Simulation summary

formula & symmetry & system & functional & remark & result & experiment \\
\hline
monoclinic Al$_3$GaP$_3$As & Cm & - & HSE06+D3(BJ) & - & calculated band gap 2.23 eV & - \\
monoclinic MoSSe & Cm & 2D form, 1 layer thick & rev-vdW-DF2 & - & hole mass (harmonic mean over directions) 0.636 m_e & - \\
HfZrTiN3 & Imm2 & (010) surface, 4.5 Å film & PET-OMat-S (machine-learned potential) & - & surface energy 1.20 J/m2 & - \\
cubic ordered CdTe$_{0.75}$Se$_{0.25}$ & P$\bar{4}$3m & - & optB88-vdW & - & shear modulus (Hill average) 12.62 GPa; Young's modulus (Hill average) 34.20 GPa; highest zone-centre vibration of the computed cell 156.0 cm⁻¹; energy of mixing from CdTe and CdSe in the F-43m structure 9.000 meV/atom; Poisson's ratio (Hill average) 0.355; longitudinal speed of sound in a polycrystal 3.215 km/s & - \\
trigonal Al$_2$BAs$_3$ & P3m1 & Si incorporated on the B sublattice (site 2 of 2), substitution level 1/6 & GGA-PBE & doubtful & net spin moment of the cell 0.375 μB; largest spin moment on one atom 0.050 μB & - \\
InGaSe2 & - & sheet & GGA-PBEsol & doubtful & electron affinity 4.40 eV & - \\
rhombohedral CuScAsCl & R3m & 2D form, 1 layer thick & PBE+D3(BJ) & - & mean distance to the nearest neighbour 2.473 Å; height between the outermost atoms 4.023 Å; lattice constant a 3.795 Å & - \\
ferroelectric LiTaO3 & R3c & - & GGA-PBEsol & - & density 7.442 g/cm³; mean distance to the nearest neighbour 1.945 Å; lattice constant a 5.144 Å; lattice constant c 13.78 Å; mean distance from Ta to its 6 nearest neighbours 1.990 Å & density = 7.46 g/cm³ (trigonal (3m), single crystal), a = 5.153, c = 13.781 Å (diffraction) \\
monoclinic Ge$_3$SnSi$_2$N$_8$ & Pm & - & GGA-PBEsol & - & energy of mixing from Ge3Si3N8 and Ge3Sn3N8 in the Pm structure 43.63 meV/atom & - \\
tetragonal MgSc$_2$Se$_4$ & I4$_1$/amd & - & PBE0 & - & calculated widest gap near the Fermi level 2.747 eV; calculated gap between filled and empty levels 2.747 eV & MgSc2Se4 (Fd-3m): optical gap = 2.3 eV (a weak edge, below a stronger one near 2.8 eV, at 295 K, from a Tauc plot of absorption, on a powder) \\
ZrO2 & P42/nmc & - & TPSS & - & calculated smallest direct gap 4.340 eV & ZrO2 (tetragonal, P42/nmc): smallest direct gap = 5.87 eV (film, nanostructure, 5 nm layers in Al2O3 nanolaminate, Al2O3 absorption subtracted, optical transmission and reflection) \\
corundum-type In2O3 & R-3c & (0001) surface, 7.3 Å film & PBE+D3 & - & electron affinity 5.29 eV & In2O3 (Ia-3): electron affinity = 4.5 eV \\